C14H24Ge2 [C2/m], at 1 GPa; HSE06+D3; calculated VBM–CBM gap: 5.61 eV
MgCu2O3 [Pmmn], -1% uniaxial strain along [100]; PBEsol+DMFT; calculated VBM–CBM gap: 2.52 eV [expt.: unstrained MgCu2O3 (Pmmn): band gap 1.0 eV]
orthorhombic V4WCr3N4 [No. 38]; r2SCAN; calculated VBM–CBM gap: 0.00 eV
orthorhombic Y4AgAl3 [No. 25]; r2SCAN; calculated VBM–CBM gap: 0.00 eV
orthorhombic Sr2Os4GeP3 [No. 38]; r2SCAN; calculated VBM–CBM gap: 0.00 eV
rhombohedral Pt2AgIn4 [No. 166], using the Ni2AgIn4 cell parameters; LDA; calculated VBM–CBM gap: 0.00 eV
BaCrF6 [Fm-3m]; r2SCAN (remark: doubtful: the run may have ended in a false, metastable or unconverged electronic or spin state); calculated VBM–CBM gap: 0.00 eV
Nb8Sn3AuC4 [Imm2], at 3 GPa; r2SCAN; calculated VBM–CBM gap: 0.00 eV